Calculations on chalcopyrite-type CuPN2 with DFT-PBEsol (remark: without LO-TO splitting) yield a highest optical phonon frequency at Γ of 981 cm-1.

With DFT-PBEsol, we obtain for In3BP4 [P-4m2, #115] (remark: without LO-TO splitting) a highest optical phonon frequency at Γ of 586 cm-1.

With DFT-r2SCAN, we obtain for AuSiAs [R3m] (+1.5% uniaxial strain along [11-20]) a volume of 23 Å^3/atom.

Calculations on Ti2Si2O7 [C2/m] with DFT-r2SCAN (remark: doubtful: it relaxed to a cell whose proportions differ from the given one's by over 8%) yield a largest local magnetic moment (spin contribution) of 0.802 μ_B.

Calculations on Ag2B2STe2Se [C2, #5] with DFT-r2SCAN yield a ⟨dNN⟩ (Ag site, 4-fold coordination) of 2.744 Å.

With GFN1-xTB (tight binding), we obtain for NiSi2 (nickel disilicide) [Fm-3m, #225] a volume of 15 Å^3/atom. Experiment gives it a volume of 13.17 Å³/atom (diffraction).

With r²SCAN+D3(BJ), we obtain for ordered SiSe0.5S1.5 [P21, #4] a volume of 24 Å^3/atom.

Calculations on RhIrMo2 [Pmm2, #25] with DFT-PBEsol yield a D(E) averaged from about 0.2 eV below to about 0.2 eV above EF of 0.712 states/eV per atom, a Fermi-surface average of vF of 5.265 10⁵ m/s, an isotropic shear modulus μ (Hill approximation) of 171.0 GPa, a modulus of elasticity (Hill average) of 435.0 GPa, a direction-averaged Drude plasma frequency of 6.793 eV and a directionally averaged resistivity–mean free path product of 6.689 10⁻¹⁶ Ω m².

With r²SCAN+D3(BJ)+SOC, we obtain for InAl4PAs4 [Cm] (remark: doubtful: it includes the strain energy of another functional's geometry) a heat of formation of -0.6 eV/atom.

Calculations on ordered Sn0.25Si0.75O2 [Pmmm, #47] with DFT-r2SCAN (remark: without LO-TO splitting) yield a highest optical phonon frequency at Γ of 973 cm-1.

With DFT-r2SCAN, we obtain for Mo2VNb [Fm-3m, #225] a bulk modulus K of 229 GPa.

Calculations on Al5GaP5As [Cm, #8] ((001) plane strained biaxially by -1%) with r²SCAN+D3(BJ) yield a volume of 20 Å^3/atom.